TPSS run on Cd5ZnS3Se3 in P3m1, no. 156, under biaxial strain of -2.25% in the (10-10) plane, other dimensions fixed finished: mean electron mass = 0.12 electron masses
PET-OMat-S (machine-learned potential) run on Ag4InSn2Sb in Pmm2, no. 25 (remark: doubtful: it relaxed to a cell whose proportions differ from the given one's by over 8%) finished: volume = 23 Å³ per atom
DFT-PBEsol run on LaNi2S4 in I4_1/a, no. 88, AFM, alternating (001) planes finished: density of states within about 0.4 eV of the Fermi level = 0.887 states/eV per atom, largest spin moment on one atom = 0.190 μB
DFT-PBEsol run on CoNi2Al in P4/mmm, no. 123 finished: net moment = 0.4 μB per atom
DFT-r2SCAN run on HfZr2CrC4 in P-1, no. 2, ordered, space group P-1 finished: energy of formation = -0.7 eV per atom
PET-OMat-S (machine-learned potential) run on In6N2P3Sb in Pm, no. 6, -0.5% (010) biaxial strain finished: volume = 24 Å³ per atom
DFT (LDA) run on CoNi3SiGe in P-6m2, no. 187 finished: theoretical band gap = 0.0 eV
DFT-PBEsol run on AlGaN2 in P-3m1, no. 164 finished: elastic constant C33 = 592.6 GPa, elastic constant C44 = 156.8 GPa, Poisson's ratio (Hill average) = 0.204, longitudinal speed of sound in a polycrystal = 9.165 km/s, transverse speed of sound in a polycrystal = 5.587 km/s, elastic Debye temperature = 888.3 K
DFT-HSE06 run on MnGa4 in Im-3m, no. 229, under +4.5% shear between [110] and [001] (remark: not the ground state) finished: net moment = 0.2 μB per atom
DFT-HSE06 run on MgHg2ZnTe4 in R3m, no. 160, R3m ordering, 10% unlike pairs finished: volume = 33 Å³ per atom
DFT-PBEsol run on Hf2PtGe in P21/m finished: volume = 19 Å³ per atom
B3PW91 run on UO2Br in Cmcm, +2.4% uniaxial strain along [100] finished: net moment = 0.2 μB per atom
rev-vdW-DF2 run on ScBN2 in Pmma (remark: without LO-TO splitting) finished: top optical phonon = 1181 cm⁻¹
LAK run on Ru in R-3m, no. 166 finished: density of states within about 0.2 eV of the Fermi level = 0.842 states/eV per atom, mean Fermi velocity = 5.584 10⁵ m/s
vdW-DF-C09 run on MgTe in P4_2/mnm, no. 136, +0.5% uniaxial strain parallel to [100] finished: theoretical smallest direct gap = 2.505 eV [experiment: unstrained MgTe (F-43m): band gap 3.6 eV]
vdW-DF-cx run on HgI in I4/mmm, no. 139, -2% (001) biaxial strain (remark: doubtful: it relaxed to a cell whose proportions differ from the given one's by over 8%) finished: energy relative to the unstrained cell = 3.789 meV/atom, mean in-plane stress, positive in tension = -0.996 GPa